DFT results

CaLiH3 (Pm-3m) was studied in HSE, where its computed lowest direct bandgap equals 3.57 eV.
Cs2Zn3TeS3 (Pna21) was studied in HSEsol, where its computed lowest direct bandgap equals 3.34 eV, its computed band gap including spin-orbit coupling equals 3.23 eV, its mass density equals 4.62 g cm⁻³ and its ΔE vs. competing phases equals 37 meV atom⁻¹.
ordered Ba0.5Sr0.5F2 (P4mm) was studied in HSE, where its computed lowest direct bandgap equals 8.60 eV.
SnSrS3 (Pnma) was studied in HSE, where its computed lowest direct bandgap equals 1.92 eV.
Within r²SCAN, InNaCs2H6 (R-3m) is found to have a computed lowest direct bandgap of 2.26 eV.
Within HSE, LiFeTiO4 (Imma) is found to have a computed lowest direct bandgap of 3.12 eV.
Within HSE, VCuLi2S4 (I-4) is found to have a computed lowest direct bandgap of 1.80 eV.
Within HSE, copper(I) telluride (Cu2Te) (P-3m1) is found to have a computed lowest direct bandgap of 1.21 eV, a mass density of 6.67 g cm⁻³ and a ΔE vs. competing phases of -10 meV atom⁻¹. In experiments on Cu2Te (phase not stated), the density is 7.27 g/cm³.
Within r2SCANh, MnAg2S2 (Cc) is found to have a computed lowest direct bandgap of 2.60 eV and a mass density of 4.96 g cm⁻³.
Within GGA-PBE, monoclinic cobalt diarsenide is found to have a computed lowest direct bandgap of 0.26 eV. Experimentally, it has a band gap of 0.35 eV (thermal gap, approximate).
Within HSE, KY5Ag4O10 (R-3m) is found to have a computed lowest direct bandgap of 4.46 eV.
PbB26O40 (C2) was studied in HSE, where its computed lowest direct bandgap equals 5.43 eV, its computed band gap including spin-orbit coupling equals 4.29 eV, its mass density equals 2.78 g cm⁻³ and its ΔE vs. competing phases equals 15 meV atom⁻¹.
As5S7Cl7 (P1) was studied in r2SCAN+D4, where its computed lowest direct bandgap equals 1.59 eV.
Within HSE, SnIn2AuP3 (P3m1) is found to have a computed lowest direct bandgap of 0.84 eV.
Cs2AuOF (Cmcm) was studied in HSE, where its computed lowest direct bandgap equals 2.55 eV, its mass density equals 4.71 g cm⁻³ and its ΔE vs. competing phases equals 54 meV atom⁻¹.
Within HSE, Cu6I5Cl (P3m1) is found to have a computed lowest direct bandgap of 2.41 eV.
Within HSE, scandium vanadate (ScVO4) (P2/c) is found to have a computed lowest direct bandgap of 3.56 eV. Experiment gives ScVO4 (I41/amd) an optical gap of 3.49 eV (77 K, lowest band of the luminescence excitation spectrum).
Cu2BaSe2 (Pnma) was studied in HSE, where its computed lowest direct bandgap equals 1.74 eV. Experimentally, it has an optical gap of 1.8 eV (roughly, at room temperature, by optical transmission and diffuse reflectance, on a polycrystal).
cesium tetrafluoroborate (CsBF4) (I41/amd) was studied in r2SCAN0, where its computed lowest direct bandgap equals 11.51 eV, its mass density equals 3.60 g cm⁻³ and its ΔE vs. competing phases equals -248 meV atom⁻¹. Experiment gives CsBF4 (barite type, Pnma) a density of 3.305 g/cm³.
Within HSE, Cs2Hg3I8 (Cm) is found to have a computed lowest direct bandgap of 2.61 eV.
Mo2SrO7 (C2/c) was studied in r²SCAN, where its computed lowest direct bandgap equals 4.16 eV.
Within HSE, TaAgRb2S4 (Fddd) is found to have a computed lowest direct bandgap of 3.21 eV.
Within PBE+U, Li2Fe2(PO4)(P2O7) (Cm) is found to have a computed lowest direct bandgap of 0.85 eV.
Within HSE, VLiRb2O4 (Cmc21) is found to have a computed lowest direct bandgap of 5.69 eV.
Tl3NaTe4 (I422) was studied in HSEsol, where its computed lowest direct bandgap equals 0.94 eV and its mass density equals 7.58 g cm⁻³.
Within HSE, strontium zirconium selenide (SrZrSe3) (Pnma) is found to have a computed lowest direct bandgap of 0.74 eV.
Li5PO (Cmc21) was studied in HSE, where its computed lowest direct bandgap equals 2.79 eV.
Within HSE, BiRb4As3 (C2221) is found to have a computed lowest direct bandgap of 1.21 eV.
Ra2SbI (Fm-3m) was studied in HSEsol, where its computed lowest direct bandgap equals 1.41 eV, its mass density equals 7.28 g cm⁻³ and its ΔE vs. competing phases equals 52 meV atom⁻¹.
Within HSE, Bi2Tl3O4I3 (P4/mmm) is found to have a computed lowest direct bandgap of 2.24 eV.
Within HSE, TlY(CN2)2 (P-3m1) is found to have a computed lowest direct bandgap of 3.46 eV.
cesium lead bromide (CsPbBr3) (C2/m) was studied in HSEsol, where its computed lowest direct bandgap equals 3.71 eV, its mass density equals 4.75 g cm⁻³ and its ΔE vs. competing phases equals 22 meV atom⁻¹. As measured, CsPbBr3 (orthorhombic, Pnma) has a density of 4.87 g/cm³ (300 K).